crystal	space group	theory	remark	magnetic moment per atom [μB/atom]	measured
ScSI	No. 59	DFT-PBE	-	0.0	-
Re-Fe-Al compound ReFeAl4	No. 65	DFT (r2SCAN)	-	0.0	-
manganese iron boride MnFeB2	No. 26	DFT-PBE	-	0.8	MnFeB2 (alloy, Pnma): saturation moment per atom = 0.6816 μB (magnetometry)
Li2DyErSe4	R-3m	r2SCAN+rVV10	4f moments left out	0.0	-